With r2SCAN meta-GGA, we obtain for L12 LaTl3 a density of states within about 0.2 eV of the Fermi energy of 0.534 states/eV per atom.
With r2SCAN meta-GGA, we obtain for hexagonal WC (biaxially strained by +2.25% in the (10-10) plane) a density of states within about 0.2 eV of the Fermi energy of 0.117 states/eV per atom, a ħω_p (directional average) of 2.958 eV, a (ρλ)_avg over directions of 33.65 10⁻¹⁶ Ω m², a strain energy per atom of 29.18 meV per atom and a half-trace of the in-plane stress tensor (compression negative) of 19.17 GPa.
Calculations on the titanium tantalum carbide TiTaC2 in R-3m, No. 166 with DFT-LDA yield a density of states within about 0.2 eV of the Fermi energy of 0.294 states/eV per atom, a ⟨v_F⟩ of 6.800 10⁵ m/s, a ħω_p (directional average) of 6.146 eV, an intraband plasma frequency ω_p (E ∥ ab) of 6.090 eV, a Drude plasma frequency for light polarized along c of 6.256 eV and a (ρλ)_avg over directions of 9.492 10⁻¹⁶ Ω m².
With r2SCAN meta-GGA, we obtain for Al2Sn in Fm-3m (on the lattice of Mg2Sn) (remark: doubtful) a density of states within about 0.2 eV of the Fermi energy of 0.223 states/eV per atom.
Calculations on the zirconium niobium carbide ZrNbC in R3m, No. 160 with GGA-PBE yield a density of states within about 0.2 eV of the Fermi energy of 0.685 states/eV per atom and a ⟨v_F⟩ of 3.752 10⁵ m/s.
Calculations on rutile PtO2 with GGA-PBE yield a density of states within about 0.2 eV of the Fermi energy of 0.468 states/eV per atom.
Calculations on RhCuTi2 intermetallic in P4/mmm, No. 123 with WC yield a density of states within about 0.2 eV of the Fermi energy of 1.168 states/eV per atom and a ⟨v_F⟩ of 2.055 10⁵ m/s.
Calculations on the zirconium vanadium boride ZrVB2 in P4/mmm, No. 123 with DFT-LDA yield a density of states within about 0.2 eV of the Fermi energy of 0.374 states/eV per atom and a ⟨v_F⟩ of 6.211 10⁵ m/s.
Calculations on rock salt TiN in Fm-3m, No. 225 with r2SCAN meta-GGA yield a density of states within about 0.2 eV of the Fermi energy of 0.411 states/eV per atom and a ⟨v_F⟩ of 7.257 10⁵ m/s.
With DFT-LDA, we obtain for TiRh2In intermetallic in Fm-3m, No. 225 a density of states within about 0.2 eV of the Fermi energy of 0.912 states/eV per atom and a ⟨v_F⟩ of 2.471 10⁵ m/s.
With GGA-PBE, we obtain for CdZn in Fd-3m a density of states within about 0.2 eV of the Fermi energy of 0.356 states/eV per atom and a ⟨v_F⟩ of 16.00 10⁵ m/s.
With GGA-PBE, we obtain for MoRuCo2 in P4/mmm (on the lattice of TaRuCo2) a density of states within about 0.2 eV of the Fermi energy of 1.022 states/eV per atom, a ⟨v_F⟩ of 2.827 10⁵ m/s and a maximum local spin moment of 0.000 μ_B.
With r2SCAN meta-GGA, we obtain for SrAl4 intermetallic in I4/mmm, No. 139 (lattice fixed to that of SrGa4) a density of states within about 0.2 eV of the Fermi energy of 0.243 states/eV per atom.
Calculations on shandite-type Ni3Sn2S2 in R-3m (+1.2% uniaxial strain along [0001]) with DFT-LDA yield a density of states within about 0.2 eV of the Fermi energy of 0.526 states/eV per atom, a strain energy per atom of 1.103 meV per atom and a uniaxial stress σ (positive in tension) of 1.716 GPa.
With r2SCAN meta-GGA, we obtain for BP in P-6m2 a density of states within about 0.2 eV of the Fermi energy of 0.274 states/eV per atom, a ⟨v_F⟩ of 15.43 10⁵ m/s and a ΔE relative to the ZB phase of 1481 meV per atom.
With PBE+D3(BJ), we obtain for LiAu5 intermetallic in F-43m, No. 216 a density of states within about 0.2 eV of the Fermi energy of 0.201 states/eV per atom.
With GGA-PBEsol, we obtain for WC-type MoP a density of states within about 0.2 eV of the Fermi energy of 0.382 states/eV per atom, a ⟨v_F⟩ of 6.338 10⁵ m/s, a ħω_p (directional average) of 5.573 eV, an intraband plasma frequency ω_p (E ∥ ab) of 5.272 eV, a Drude plasma frequency for light polarized along c of 6.131 eV and a (ρλ)_avg over directions of 10.94 10⁻¹⁶ Ω m².
With r2SCAN meta-GGA, we obtain for fluorite-type LaH2 in Fm-3m (at 10 GPa) a density of states within about 0.2 eV of the Fermi energy of 0.275 states/eV per atom, a ⟨v_F⟩ of 5.752 10⁵ m/s, a ħω_p (directional average) of 4.329 eV and a (ρλ)_avg over directions of 15.78 10⁻¹⁶ Ω m². Experiment gives LaH2 (Fm-3m) a plasma energy of 3.88 eV (film, ellipsometry).
Calculations on AlB2-type ZrB2 (under an applied pressure of 2.5 GPa) with WC yield a density of states within about 0.2 eV of the Fermi energy of 0.102 states/eV per atom.
Calculations on TaAl3 in P4/mmm with GGA-PBEsol yield a density of states within about 0.2 eV of the Fermi energy of 0.391 states/eV per atom, a ⟨v_F⟩ of 6.092 10⁵ m/s, a ħω_p (directional average) of 5.699 eV, an intraband plasma frequency ω_p (E ∥ ab) of 6.119 eV, a Drude plasma frequency for light polarized along c of 4.752 eV and a (ρλ)_avg over directions of 11.36 10⁻¹⁶ Ω m².
Calculations on Ni2Al3 in P-3m1 (on the lattice of Pt2Al3) with DFT-LDA yield a density of states within about 0.2 eV of the Fermi energy of 0.287 states/eV per atom.
Calculations on body-centered cubic Rb with GGA-PBE yield a density of states within about 0.2 eV of the Fermi energy of 0.892 states/eV per atom, a ⟨v_F⟩ of 7.283 10⁵ m/s, a ħω_p (directional average) of 3.812 eV and a (ρλ)_avg over directions of 24.71 10⁻¹⁶ Ω m². Measurements on it find a plasma energy of 3.65 eV (from optical plasma edge, core polarisation neglected).
Calculations on RhPtRuAl3 intermetallic in P4mm, No. 99 with PW91 yield a density of states within about 0.2 eV of the Fermi energy of 0.223 states/eV per atom.
With GGA-PBEsol, we obtain for L12 TiPd3 in Pm-3m, No. 221 (uniaxial strain ∥ [001]: +1.6%, transverse dimensions constant) (remark: doubtful) a density of states within about 0.2 eV of the Fermi energy of 0.331 states/eV per atom.
With r2SCAN meta-GGA, we obtain for VGeSi in I4mm, No. 107 a density of states within about 0.2 eV of the Fermi energy of 0.396 states/eV per atom and a ⟨v_F⟩ of 5.243 10⁵ m/s.
Calculations on the lanthanum ruthenium phosphide LaRu2P2 in I4/mmm, No. 139 (lattice fixed to that of LaRu2Si2) with PW91 yield a density of states within about 0.2 eV of the Fermi energy of 0.480 states/eV per atom.
Calculations on CuAl intermetallic in P63/mmc, No. 194 (lattice fixed to that of AgAl) with WC yield a density of states within about 0.2 eV of the Fermi energy of 0.369 states/eV per atom and a ⟨v_F⟩ of 7.767 10⁵ m/s.
With AM05, we obtain for NiAl intermetallic in P4/mmm, No. 123 (lattice fixed to that of NiCu) a density of states within about 0.2 eV of the Fermi energy of 0.404 states/eV per atom, a ⟨v_F⟩ of 6.019 10⁵ m/s, a maximum local spin moment of 0.000 μ_B, a ħω_p (directional average) of 6.995 eV, an intraband plasma frequency ω_p (E ∥ ab) of 5.857 eV and a Drude plasma frequency for light polarized along c of 8.842 eV.
Calculations on RuCu in P-6m2 (on the lattice of RuIr) with r2SCAN meta-GGA yield a density of states within about 0.2 eV of the Fermi energy of 1.362 states/eV per atom and a ⟨v_F⟩ of 3.399 10⁵ m/s.
Calculations on PdAg in P4/mmm (on the lattice of PdZn) with GGA-PBE (remark: doubtful) yield a density of states within about 0.2 eV of the Fermi energy of 0.536 states/eV per atom.
Calculations on RuCu2Al intermetallic in F-43m, No. 216 (lattice fixed to that of NiCu2Al) with WC (remark: doubtful) yield a density of states within about 0.2 eV of the Fermi energy of 0.319 states/eV per atom.
With GGA-PBEsol, we obtain for fluorite-type PtGa2 in Fm-3m, No. 225 (shear strain of +3.38% between the [110] and [001] directions) a density of states within about 0.2 eV of the Fermi energy of 0.386 states/eV per atom, a ⟨v_F⟩ of 10.32 10⁵ m/s, a ħω_p (directional average) of 8.264 eV, a (ρλ)_avg over directions of 8.087 10⁻¹⁶ Ω m², a strain energy per atom of 2.012 meV per atom and a stress in shear of 1.070 GPa.